{"compound": "spinel CdGa2O4", "space_group": "Fd-3m", "system": "+2% uniaxial strain along [110]", "method": "GFN1-xTB (tight binding)", "atomic volume [Å³ per atom]": 12.4}
{"compound": "CoSr₂LiN₂", "space_group": "P4₂/mnm", "system": "spin-restricted", "method": "PBE", "atomic volume [Å³ per atom]": 17.7}
{"compound": "chalcopyrite AlAgS₂", "method": "revTPSS", "atomic volume [Å³ per atom]": 21.2, "expt.": "volume 20.80 Å³/atom (diffraction)"}
{"compound": "Te₂Se₇", "space_group": "P1", "system": "at 1 GPa", "method": "PET-OMAD-S (machine-learned potential)", "atomic volume [Å³ per atom]": 24.8}
{"compound": "Ta₂NiO₆", "space_group": "P1̄", "system": "(001) biaxial strain, ε = -1%", "method": "PET-OMat-S (machine-learned potential)", "atomic volume [Å³ per atom]": 12.8, "expt.": "unstrained Ta2NiO6 (P42/mnm): volume 11.33 Å³/atom (diffraction)"}
{"compound": "WNi₂CoO₆", "space_group": "R3", "method": "PBE", "atomic volume [Å³ per atom]": 10.5}
{"compound": "Ag₅PS₄I₂", "space_group": "Amm2", "system": "(001) biaxial strain, ε = +2%", "method": "PET-OMat-S (machine-learned potential)", "atomic volume [Å³ per atom]": 25.1}
{"compound": "CdZnSSe", "space_group": "R3m", "method": "Stillinger-Weber (force field)", "atomic volume [Å³ per atom]": 23.8}